t-ZrO2, +3% uniaxial strain along [001] / rigid-ion Morse (force field) (remark: doubtful: this method may have relaxed the cell to another structure than the given one) / strain energy per atom: 18.92 meV/atom / uniaxial tensile stress (negative in compression): 18.14 GPa
V3Re2B in P4132, #213 / PBE / lattice parameter a: 6.776 Å
YScN2 in P4/mmm, #123, +1% uniaxial strain along [110] / SevenNet-0 (machine-learned potential) / strain energy per atom: 1.009 meV/atom / uniaxial tensile stress (negative in compression): 2.403 GPa
TiAl in R-3m, #166 / PBE / formation energy: -0.20 eV atom⁻¹; vs experiment: TiAl (P4/mmm): formation enthalpy -72.7 kJ/mol, or -0.377 eV per atom
PtMn in P4/mmm, #123, +1.5% shear strain between [100] and [001] / LDA / N(E) within ~0.4 eV of EF: 0.670 states/eV per atom / maximum atom-resolved spin moment: 3.417 μB; vs experiment: unstrained PtMn (P4/mmm): ordered moment 4.3 μB (for Mn, atomically ordered)
ordered InP0.5As0.5 in P-4m2, #115 / PBEsol / mean atomic volume: 26.7 Å3/atom
rhombohedral Sb2Se3 / LDA / mean atomic volume: 25.6 Å3/atom; vs experiment: Sb2Se3 (Pnma): volume 27.09 Å³/atom (diffraction)
CaMnBi2 in I-4m2, #119, +4.5% uniaxial strain along [100] / PBEsol / maximum atom-resolved spin moment: 3.645 μB / strain energy per atom: 10.36 meV/atom / uniaxial tensile stress (negative in compression): 2.906 GPa; vs experiment: CaMnBi2 (P4/nmm): ordered moment 3.73 μB (for Mn, at 10 K, by neutron diffraction, on a powder)
GeBiSbS4 in I-4m2, #119 / PBEsol / calculated density: 5.474 g/cc / mean nearest-neighbour distance: 2.702 Å / lattice parameter a: 5.478 Å / unit-cell parameter c: 10.75 Å / average distance from the S site to its first coordination shell: 2.732 Å
In4PAs2Sb in Amm2, #38 / GFN1-xTB (tight binding) / max. Γ phonon freq. (computed cell): 324.8 cm^-1 / energy per atom referenced to the Pmm2 atomic arrangement: 5.946 meV/atom
Cs2Sn2Cl3Br3 in P4mm, #99 / PET-OMAD-S+D3(BJ) (machine-learned potential) / Voigt–Reuss–Hill shear modulus: 10.38 GPa / VRH Young's modulus: 27.28 GPa / elastic constant C11: 60.52 GPa / elastic constant C12: 6.27 GPa / elastic constant C13: 6.31 GPa / elastic constant C33: 61.32 GPa
Hf2CoIr3Si4 in C222 / MACE-MPA-0 (machine-learned potential) / mean atomic volume: 15.0 Å3/atom
YB6 in Pm-3m, #221 / BLYP / polycrystalline Poisson's ratio ν (Hill average): 0.297 / longitudinal sound velocity vl (polycrystalline): 8.583 km s⁻¹ / transverse elastic wave velocity in the polycrystal: 4.611 km s⁻¹ / Debye temperature (elastic): 711.5 K; vs experiment: Debye temperature 706 K (CaB6-type cubic, single crystal, calorimetric, low-temperature specific heat)
ordered Sn0.0625Ge0.0625Si0.875 in P-42m, #111, +4.5% uniaxial strain along [001] / PBE / calculated direct band gap: 0.181 eV
ordered Nb0.8Ta0.2N in R-3m, #166 / LDA / mean atomic volume: 10.4 Å3/atom
fluorite-type SiO2 / PBEsol / total energy with respect to the C2/c structure: 1102 meV/atom
NbP in Fm-3m, #225 / r2SCAN / N(E) within ~0.2 eV of EF: 0.690 states/eV per atom / average vF: 7.349 10⁵ m/s
CoMnO3 in R-3, #148, -1.6% biaxial strain in the (0001) plane / LDA (remark: not the ground state) / net magnetic moment μ: 1.19 Bohr magnetons per atom; vs experiment: unstrained CoMnO3 (ilmenite, R-3): saturation moment per atom 0.144 μB (extrapolated to 0 K and infinite field)
W6PtPd in P4/mmm, #123 / PBE / formation energy: 0.10 eV atom⁻¹
ZrSnS4 in P2/m, #10, at 4 GPa / PBE+D3(BJ) / lattice parameter a: 5.429 Å / length of lattice vector b: 3.587 Å / unit-cell parameter c: 6.292 Å / calculated density: 4.586 g/cc / mean nearest-neighbour distance: 2.534 Å / ⟨d⟩ from the Zr site to its 6 NNs: 2.549 Å
Li2CaSiO4 in I-42m, #121, at 2.5 GPa / PBEsol / lattice parameter a: 5.003 Å / unit-cell parameter c: 6.333 Å / calculated density: 3.060 g/cc / mean nearest-neighbour distance: 1.806 Å / smallest first-neighbour distance of oxygen: 1.644 Å / longest O bond length in the first coordination shell: 1.644 Å; vs experiment: Li2CaSiO4 (I-42m) at ambient pressure: a = 5.047, c = 6.486 Å (diffraction)
ZrNbN2 in P4/mmm, #123 / PBEsol / N(E) within ~0.2 eV of EF: 0.442 states/eV per atom
GaVCSn in P3m1, #156 / PET-OMat-S (machine-learned potential) / formation energy: 0.44 eV atom⁻¹
InB2N2P in P3m1 / r2SCAN / formation energy: -0.17 eV atom⁻¹
ScNb3Al12 in P4mm, #99 / r2SCAN / formation energy: -0.42 eV atom⁻¹
Ag3Cu2PdSn2 in R3m / PBE / N(E) within ~0.2 eV of EF: 0.292 states/eV per atom
Ba2PdO3 in Immm, +3% biaxial strain in the (001) plane / LDA / mean atomic volume: 17.4 Å3/atom; vs experiment: unstrained Ba2PdO3 (Immm): volume 17.39 Å³/atom (diffraction)
β-Si3N4 in P63/m, at 9 GPa / PBEsol / directionally averaged hole effective mass (harmonic mean): 0.985 mₑ
Cs2Zn3N2Te in P6/mmm, #191 / WC / calculated direct band gap: 0.736 eV
ordered In0.5Ga0.5Se in I222, #23, +1% biaxial strain in the (001) plane / PBE / longest In bond length in the first coordination shell: 3.485 Å / lattice strain perpendicular to the (001) planes: -0.768 %
Bi3AlO6 in R3, -3% biaxial strain in the (0001) plane / PBE0@PBE / calculated direct band gap: 4.427 eV
W2CO in P-6m2, #187, on the lattice of Nb2CO / BLYP / N(E) within ~0.2 eV of EF: 0.447 states/eV per atom / average vF: 5.367 10⁵ m/s